Calculated properties

BaAgAlF$_{6}$ (P312, trigonal), at 1.5 gigapascals
functional: r2SCAN
computed minimum direct band gap: 3.518 eV

ilmenite-type NiTiO$_{3}$, at 4 gigapascals
functional: PBEsol+SOC
magnetic moment: 0.40 μ_B/atom
observed: NiTiO3 (R-3) at ambient pressure: saturation moment per atom 0.446 μB (in a saturating field, 1.5 K, pulsed-field magnetisation)

fluorite-type AuIn$_{2}$
functional: LDA
DOS within ~0.2 eV of E$_{F}$: 0.335 states/eV per atom
mean Fermi velocity ⟨v$_{F}$⟩: 11.69 10⁵ m/s

Au$_{2}$HgSiS$_{3}$Se (Cm, monoclinic), lattice fixed to that of Ag$_{2}$HgSiS$_{3}$Se
functional: HSE06
computed E$_{gap}$: 1.17 eV

VSnPtS6 (P3m1)
functional: r2SCAN+rVV10
atomic volume: 19.9 Å^3/atom

Co$_{6}$Ag (C2/m, monoclinic)
functional: PBEsol
DOS within ~0.2 eV of E$_{F}$: 1.059 states/eV per atom
spin polarization ratio near the Fermi energy: -71.33 %
max. atomic spin moment m$_{s}$: 1.684 Bohr magnetons

ordered Hf$_{0.5}$Zr$_{0.5}$IrCoCd (P$\bar{4}$m2, tetragonal)
functional: PBEsol
computed E$_{gap}$: 0.00 eV

SnGe4Pb (P3m1)
functional: PET-OMAD-S (machine-learned potential)
G$_{H}$: 22.21 GPa
Young's modulus (Voigt–Reuss–Hill average): 57.72 GPa
c$_{11}$: 79.98 GPa
c$_{12}$: 33.40 GPa
c$_{13}$: 28.76 GPa
c$_{33}$: 90.73 GPa